First-principles data

crystal  space group  system  measured  functional  remark  result
SnSiGe₂  No. 122  (001)-plane biaxial strain: -3%  -  SCAN  -  ΔE vs. the undeformed cell 18.69 meV atom⁻¹; mean in-plane stress σ∥ (positive = tensile) -4.178 GPa
InGaAs₂  No. 156  -  -  PBE+D3(BJ)  -  formation energy -0.21 eV per atom
YSc₂AlN₄  No. 3  -  -  PET-OMAD-S+D3(BJ) (machine-learned potential)  -  volume per atom 11.2 Å³/atom
BaHgO₂  No. 166  -  -  PBE+D3(BJ)  -  formation energy -1.65 eV per atom
InBiCr₂O₆  No. 146  -  -  PBE  -  volume per atom 12.2 Å³/atom
zinc-blende CdS  F-43m  -1% biaxial strain in the (110) plane  unstrained CdS (P63mc): static permittivity = 10  PBEsol  doubtful  ε(0) 9.8
MgCdCo4O6  P3m1  -  -  PBE  -  lattice parameter along the a axis 3.293 Å; unit-cell edge length c 16.16 Å; volumetric mass density 5.126 g/cc; average nearest-neighbor distance 1.985 Å; shortest center-to-vertex distance in the Cd coordination polyhedron 2.195 Å; longest Cd–neighbour distance in the first coordination sphere 2.262 Å
rutile germanium dioxide  -  at a pressure of 6 GPa  GeO2 (P42/mnm) at ambient pressure: static permittivity = 14.5 (single crystal, in the basal plane, infrared reflectance)  PBEsol  -  ε(0) 13.1